Calculations on ordered PbSe0.5Te0.5 [R-3m] with GGA-PBEsol yield a ΔHf of -0.5 eV per atom.
With PBE+U, we obtain for AlBi2FeO6 [R3] (-2% biaxial strain in the (0001) plane) (remark: not the ground state) a magnetic moment of 0.5 Bohr magnetons per atom.
With GGA-PBE, we obtain for ordered GeS1.25Te0.25Se0.5 [Cm] a density of states within about 0.4 eV of the Fermi energy of 0.302 states/eV per atom.
Calculations on ordered Mg0.75Zn0.25O [P4/mmm] with GW (G0W0 from PBE) yield a theoretical band gap of 4.6 eV.
With LDA, we obtain for Cd2MgMn3Te6 [P4/mmm] (at 2 GPa) a density of states within about 0.4 eV of the Fermi energy of 0.446 states/eV per atom, a spin polarization around the Fermi energy of -19.03 % and a largest local magnetic moment (spin contribution) of 4.386 μ_B.
Calculations on HfZrO4 [Cmmm] with GW (G0W0 from LDA) yield a theoretical Eg^dir of 5.492 eV.
Calculations on AlCoCu2 [P4mm] with GGA-PBE yield a magnetic moment of 0.1 Bohr magnetons per atom.
With GGA-PBE, we obtain for ZnCdSn2O6 [Cm] a me* of 0.22 mₑ.
With EAM (force field), we obtain for Co6MoTa [P-6m2] (-1.5% biaxial strain in the (0001) plane) a V/N of 12 Å3/atom.
With GGA-PBEsol, we obtain for AsGa3Sb2 [I-4m2] (-2.4% uniaxial strain along [001]) an a-axis lattice constant of 4.261 Å, a lattice parameter c of 17.41 Å, a density of 5.544 g cm⁻³, a mean nearest-neighbour distance of 2.560 Å, a minimum first-shell distance around Ga of 2.504 Å and a distance from Ga to its farthest first-shell neighbor of 2.617 Å.
Calculations on ordered Mg0.5Cd0.5WO3 [Pmn21] (-1.2% biaxial strain in the (010) plane) with GGA-PBEsol (remark: doubtful: the average over energy may be far from the value at the Fermi level itself, and can even change the other way) yield a density of states within about 0.4 eV of the Fermi energy of 0.358 states/eV per atom.
With GGA-PBEsol, we obtain for valentinite (antimony trioxide) (remark: doubtful) an a-axis lattice constant of 4.908 Å and a lattice parameter b of 12.32 Å. Experimentally, it has a = 4.911, b = 12.464, c = 5.412 Å (diffraction, on the paper's own axes).
Calculations on ordered ZnS0.25Se0.5Te0.25 [P3m1] with r²SCAN yield a hole effective mass mh* harmonically averaged over directions of 0.320 mₑ.
With GGA-PBE, we obtain for a sheet of AlCuI4 (-0.5% biaxial strain in its plane) a me* of 0.62 mₑ.
With optB88-vdW, we obtain for HfN3NbTi [P3m1] (-1.6% biaxial strain in the (0001) plane) a density of states within about 0.2 eV of the Fermi energy of 0.413 states/eV per atom, an E_strain of 7.514 meV/atom and a half-trace of the in-plane stress tensor (compression negative) of -6.819 GPa.
Calculations on Al2BeP2S [P-6m2] with PET-MAD-S 1.6+D3(BJ) (machine-learned potential) yield a lowest zone-center optical phonon frequency (negative if imaginary) of -64.12 cm^-1.